DFT results

Crystal & Symmetry & Case & Functional & Remark & Result & expt. \\
\hline
Ba2BiVN4 & P4mm & - & LDA & - & DOS near EF (about ±0.2 eV) 0.159 states/eV per atom & - \\
hexagonal Mn3Sn & P6_3/mmc & - & LDA & - & DOS near EF (about ±0.2 eV) 1.423 states/eV per atom; electron spin polarization in an energy window around EF 66.02 %; largest atomic spin magnetic moment 1.320 μB; E_MAE (easy axis > 0) -0.131 meV/atom; K_MCA (> 0 for an easy axis) -1.640 MJ/m³; orbital moment of the most magnetic element 0.003 μB & ordered moment 3 μB (for Mn, by neutron diffraction) \\
orthorhombic IrCuAl2 & Cmme & - & r2SCAN+D3(BJ) & - & DOS near EF (about ±0.2 eV) 0.074 states/eV per atom & - \\
orthorhombic Hf4Zr2FeAs2 & Amm2 & - & HSE06 & - & DOS near EF (about ±0.2 eV) 0.485 states/eV per atom & - \\
cubic TiCo5 & F-43m & fixed HfCo5 cell & optB86b-vdW & doubtful & DOS near EF (about ±0.2 eV) 1.312 states/eV per atom; electron spin polarization in an energy window around EF -73.04 %; largest atomic spin magnetic moment 1.686 μB & - \\
W2Mo3 & C2/m & - & rev-vdW-DF2 & - & DOS near EF (about ±0.2 eV) 0.544 states/eV per atom & - \\
VRh8 & I4/mmm & at 9 GPa & GGA-PBEsol & - & DOS near EF (about ±0.2 eV) 1.035 states/eV per atom & - \\
tetragonal NbRu5Al4 & P4/mmm & - & GGA-PBEsol & - & DOS near EF (about ±0.2 eV) 0.610 states/eV per atom; Hill-averaged shear modulus GH 112.9 GPa; modulus of elasticity (Hill average) 289.8 GPa; C11 360.1 GPa; C12 151.6 GPa; C13 155.2 GPa & - \\
Ni5In2Pb & I4/mmm & - & r²SCAN & - & DOS near EF (about ±0.2 eV) 0.603 states/eV per atom & - \\
rhombohedral Ag3Cu3Al & R3m & - & N12 & - & DOS near EF (about ±0.2 eV) 0.264 states/eV per atom & - \\
VPdAu & Pmmm & - & SCAN & - & DOS near EF (about ±0.2 eV) 0.681 states/eV per atom & - \\
tetragonal Ta8Pt & I4/mmm & - & GGA-PBEsol & - & DOS near EF (about ±0.2 eV) 0.709 states/eV per atom; Hill-averaged shear modulus GH 82.28 GPa; modulus of elasticity (Hill average) 219.7 GPa; C11 326.7 GPa; C12 174.2 GPa; C13 173.9 GPa & - \\
orthorhombic MoIrCo5Al & Amm2 & under biaxial strain of -1% in the (100) plane & LDA & doubtful: the average over energy may be far from the value at the Fermi level itself, and can even change the other way & DOS near EF (about ±0.2 eV) 1.232 states/eV per atom & - \\
MnPdNiGa & I-4m2 & +1% biaxial strain in the (001) plane & GGA-PBEsol & - & DOS near EF (about ±0.2 eV) 0.385 states/eV per atom; Fermi velocity averaged over the Fermi surface 4.792 10⁵ m/s; electron spin polarization in an energy window around EF 3.43 %; largest atomic spin magnetic moment 3.470 μB; E_MAE (easy axis > 0) -0.107 meV/atom; K_MCA (> 0 for an easy axis) -1.321 MJ/m³ & - \\
tetragonal YCrRh6 & P4/mmm & fixed YCrPt6 cell & N12 & - & DOS near EF (about ±0.2 eV) 1.026 states/eV per atom; largest atomic spin magnetic moment 0.000 μB & - \\
Ni2Se & Cmcm & -2% uniaxial strain along [001] & rVV10 & - & DOS near EF (about ±0.2 eV) 1.189 states/eV per atom; elastic strain energy 1.686 meV/atom; σ_uniaxial (tensile > 0) -1.762 GPa & - \\
orthorhombic Ti4Ru2CoCu & Amm2 & - & TM & - & DOS near EF (about ±0.2 eV) 0.713 states/eV per atom & - \\
tetragonal Ca2MgNi4Ga3 & P-4m2 & - & r²SCAN & - & DOS near EF (about ±0.2 eV) 0.626 states/eV per atom & - \\
tetragonal ZrTiFe2Ir2Ga2 & P-4m2 & - & optB86b-vdW & - & DOS near EF (about ±0.2 eV) 0.192 states/eV per atom & - \\
tetragonal Ni2AuZn & P4/mmm & under an applied pressure of 7.5 GPa & GGA-PBEsol & - & DOS near EF (about ±0.2 eV) 0.944 states/eV per atom; Fermi velocity averaged over the Fermi surface 2.757 10⁵ m/s; electron spin polarization in an energy window around EF -37.57 %; largest atomic spin magnetic moment 0.230 μB & - \\
tetragonal Hf2SiPTe2 & P-4m2 & - & HSE06 & - & DOS near EF (about ±0.2 eV) 0.191 states/eV per atom & - \\
tetragonal Ti6CoAg & I4/mmm & - & r2SCAN+rVV10 & - & DOS near EF (about ±0.2 eV) 1.037 states/eV per atom & - \\
orthorhombic SrMg2Pd & Cmcm & - & GGA-PBEsol & - & DOS near EF (about ±0.2 eV) 0.601 states/eV per atom & - \\
orthorhombic AuNi4 & Immm & - & BEEF-vdW & - & DOS near EF (about ±0.2 eV) 1.604 states/eV per atom; electron spin polarization in an energy window around EF -77.46 %; largest atomic spin magnetic moment 0.623 μB & - \\
monoclinic Cu2Ni3Sn2 & C2/m & under an applied pressure of 9 GPa & HSE12s & - & DOS near EF (about ±0.2 eV) 0.302 states/eV per atom & - \\
TaS2 (tantalum disulphide) & - & 2D sheet & rSCAN & - & DOS near EF (about ±0.2 eV) 0.775 states/eV per atom & - \\
orthorhombic Sr4Al5Si & Amm2 & - & r²SCAN & - & DOS near EF (about ±0.2 eV) 0.451 states/eV per atom; Hill-averaged shear modulus GH 27.43 GPa; modulus of elasticity (Hill average) 66.55 GPa; polycrystalline Poisson's ratio ν (Hill average) 0.213; vL (polycrystal) 5.092 km/s; speed of sound (shear waves, polycrystal) 3.075 km/s & - \\
FeCo2Ga & Fm-3m & at 4.5 GPa & r²SCAN & - & DOS near EF (about ±0.2 eV) 0.340 states/eV per atom; Fermi velocity averaged over the Fermi surface 5.456 10⁵ m/s; electron spin polarization in an energy window around EF 7.52 %; largest atomic spin magnetic moment 2.896 μB & - \\
monoclinic V2ReS6 & Cm & fixed Ta2ReS6 cell & HSE06+D3(BJ) & - & DOS near EF (about ±0.2 eV) 0.306 states/eV per atom & - \\
Zr2C & P-3m1 & - & PBEsol+SOC & - & DOS near EF (about ±0.2 eV) 0.717 states/eV per atom; Fermi velocity averaged over the Fermi surface 2.832 10⁵ m/s & - \\
Ta2N & P-31m & +2.4% uniaxial strain along [1-100] & optPBE-vdW & - & DOS near EF (about ±0.2 eV) 0.374 states/eV per atom; elastic strain energy 7.819 meV/atom; σ_uniaxial (tensile > 0) 7.876 GPa & - \\
rhombohedral Sc2AsTe & R-3m & ε = +3% along [11-20], all other strain components zero & LDA & - & DOS near EF (about ±0.2 eV) 0.473 states/eV per atom; Fermi velocity averaged over the Fermi surface 4.618 10⁵ m/s; elastic strain energy 8.897 meV/atom; σ_uniaxial (tensile > 0) 4.233 GPa & - \\